Computed values

PBEsol+D3 gives In5AlN6 (indium aluminum nitride) [P3m1] (under biaxial strain of -0.75% in the (0001) plane) a volume per atom of 15 Å³/atom.
rigid-ion Morse (force field) gives GeO8Si2Sn [Cmm2] (uniaxial strain ε = -1% along [100]) a volume per atom of 9 Å³/atom.
r2SCAN gives PdSe (palladium selenide) [P6_3/mmc] (remark: doubtful: it includes the strain energy of another functional's geometry) a ΔEf of -0.3 eV per atom.
vdW-DF-cx predicts that intermetallic Ru3RhAl4 [P4/mmm] (P4/mmm chemical order, 50% hetero-pairs) (remark: doubtful) has an electronic density of states near the Fermi level (within about 0.4 eV) of 0.588 states/eV per atom.
PBEsol predicts that Br3Cs2F3Pt [Fmm2] has a volume per atom of 28 Å³/atom.
PBEsol predicts that intermetallic YAg3 [Fm-3m] has a theoretical electronic band gap of 0.0 eV.
Measurements on YZn (Pm-3m) find a volume of 22.90 Å³/atom (diffraction). PBE predicts that B2 YZn [Pm-3m] has a volume per atom of 23 Å³/atom.
PBEsol predicts that B2 AgZn (uniaxial strain ε = +1.5% along [110]) has an electronic density of states near the Fermi level (within about 0.2 eV) of 0.243 states/eV per atom and an average vF of 14.17 10⁵ m/s.
r2SCAN gives intermetallic LaPd5 [P6/mmm] an electronic density of states near the Fermi level (within about 0.2 eV) of 0.791 states/eV per atom.
MACE-MPA-0 (machine-learned potential) predicts that TaNbO4 (tantalum niobium oxide) [P-42_1m] has a modulus of rigidity (Hill average) of 73.53 GPa, a Young's modulus (Voigt–Reuss–Hill average) of 200.8 GPa, an elastic tensor component C11 of 307.5 GPa, an elastic tensor component C12 of 222.5 GPa, an elastic tensor component C13 of 209.3 GPa and an elastic tensor component C33 of 349.6 GPa.
PET-MAD-S 1.6 (machine-learned potential) gives BaCaNb2O6 [P4/mmm] (+2.25% uniaxial strain along [100]) a ΔE vs. the undeformed cell of 5.835 meV per atom and a σ_uniaxial (tensile > 0) of 6.033 GPa.
PBEsol predicts that intermetallic TiNiAl2 [Pmc2_1] (under biaxial strain of +2% in the (100) plane) has an out-of-plane strain ε⊥ for the (100) orientation of -1.456 %.
CHGNet 0.3.0 (machine-learned potential) gives NaMgBO3 [C2/c] (+0.5% uniaxial strain along [100]) a ΔE vs. the undeformed cell of 0.115 meV per atom and a σ_uniaxial (tensile > 0) of 0.775 GPa.
When unstrained SZn (4-layer polytype, P63mc) is measured, the volume is 19.81 Å³/atom (diffraction). PET-OMat-S (machine-learned potential) predicts that 4H-SZn (under biaxial strain of -0.75% in the (0001) plane) has a volume per atom of 20 Å³/atom.
PBE gives Ti2NbGe6 (titanium niobium germanide) [C222] ((010) biaxial strain, ε∥ = -3%, ε⊥ = 0) a theoretical electronic band gap of 0.0 eV.
Measurements on unstrained RuS2 (pyrite, Pa-3) find a band gap of 1.3 eV (indirect, approximate, optical absorption). r2SCAN gives RuS2 [Pa-3] (on the lattice of RuSe2) a theoretical electronic band gap of 1.0 eV.